β-RbSiH3 (001) surface, 13.2 Å thick film by HSE06 => calculated direct gap Eg,dir 3.054 eV
magnesium vanadium oxide MgVO2 in No. 12, neutral vanadium monovacancy (v_V), 32-site supercell by r2SCAN (remark: doubtful: the moment doesn't fit the electron count, so bands are partly filled on this k-mesh) => calculated largest Eg near the Fermi energy 1.160 eV, calculated electronic gap between occupied and empty levels 0.000 eV
Pd5Zn4Al in P4/mmm by optB88-vdW => calculated band gap 0.00 eV
ScCr2Ga4 intermetallic in No. 139 by r2SCAN => average DOS within approximately ±0.2 eV of the Fermi level 0.454 states/eV per atom, spin polarisation near the Fermi level 12.32 %, highest spin moment of any atom 1.035 Bohr magnetons
manganese germanide Mn2Ge, (10-10) slab, about 14 Å thick, with nickel in place of the outermost manganese by BEEF-vdW => average DOS within approximately ±0.2 eV of the Fermi level 0.859 states/eV per atom, spin polarisation near the Fermi level 2.04 %, highest spin moment of any atom 2.719 Bohr magnetons
calcium thallium bromide CaTl2Br4 in No. 12, (001)-oriented surface, 15.8 Å thick film by r2SCAN => surface formation energy 0.09 J/m²
MgHgSe2 in P21/m, neutral Mg vacancy, 32-atom cell by r2SCAN => calculated largest Eg near the Fermi energy 0.843 eV, calculated electronic gap between occupied and empty levels 0.000 eV
eta-AuSn4 (010) surface in No. 68, 11.8 Å thick film by vdW-DF-C09 (remark: doubtful: it includes the strain energy of another functional's geometry) => surface formation energy 0.67 J/m²
ordered In0.6Ga0.4P in No. 5, neutral In monovacancy (V_In) (site 2 of 2), 30-site supercell by LDA (remark: doubtful: the moment doesn't fit the electron count, so bands are partly filled on this k-mesh) => total spin magnetic moment of the cell 1.443 Bohr magnetons, highest spin moment of any atom 0.493 Bohr magnetons
MgScNiCu intermetallic in No. 216, (110)-oriented surface, 8.8 Å thick film by r2SCAN+rVV10 => average DOS within approximately ±0.2 eV of the Fermi level 0.643 states/eV per atom
orthorhombic GdAlO3 (100) surface, 8.0 Å thick film by HSE12s => calculated band gap 4.99 eV; vs lab value: bulk GdAlO3 (Pnma): optical gap 7.08 eV (host exciton energy)
HfZr4CN4 (010) surface in No. 44, 9.1 Å thick film by HSE03 => WF 2.15 eV
LaAuGaAl2 intermetallic in No. 44 by r2SCAN+SOC => heat of formation -0.73 eV/atom
cadmium mercury zinc telluride Cd4HgZnTe6 in No. 8, neutral Te monovacancy (V_Te) (site 1 of 6), pure-element reservoirs, 36-atom supercell by SCAN+rVV10 (remark: doubtful: it includes the strain energy of another functional's geometry) => formation energy E_f 2.85 eV
Ga7P3As2Sb2 in No. 8 by HSE12s => calculated electronic gap between occupied and empty levels 0.104 eV
Fe8Al intermetallic in No. 139 by LDA => average DOS within approximately ±0.4 eV of the Fermi level 1.065 states/eV per atom, spin polarisation near the Fermi level -3.87 %, highest spin moment of any atom 2.256 Bohr magnetons
magnesium beryllium selenide MgBeSe2 in No. 122, (110)-oriented surface, 10.0 Å thick film by r2SCAN+D3(BJ) => electron affinity 2.95 eV
palladium silicide Pd2Si in No. 189, substitutional Al on the Pd site (Al_Pd) (11-fold site), dopant: Al, 2.78% by HSE06 => average DOS within approximately ±0.4 eV of the Fermi level 0.115 states/eV per atom
LaHg2Zn intermetallic in No. 225, substitutional In on the Zn site (In_Zn), substitution level 1/8 by PBEsol => average DOS within approximately ±0.4 eV of the Fermi level 0.425 states/eV per atom
In2SiO5 in No. 2, substitutional Pb on the In site (Pb_In) (site 4 of 4), substitution level 1/8 by r2SCAN+rVV10 => calculated largest Eg near the Fermi energy 1.223 eV, calculated electronic gap between occupied and empty levels 0.000 eV
barium magnesium bismuth hydride BaMgBiH in No. 129, (100)-oriented surface, 7.1 Å thick film by HSE06 => valence band maximum below the vacuum level 3.67 eV
titanium cobalt silicide TiCoSi in No. 157, substitutional Lu on the Ti site (Lu_Ti), substitution level 1/9 by LDA (remark: doubtful: it includes the strain energy of another functional's geometry) => substitution energy 0.76 eV
InAlS3, Se substituting for S (site 1 of 3) in a sheet, 1 in 24 by HISS => electron affinity 4.29 eV
SnGeBi4Te8 in No. 10, 2D form, 1 monolayer by HSEsol => calculated band gap 0.98 eV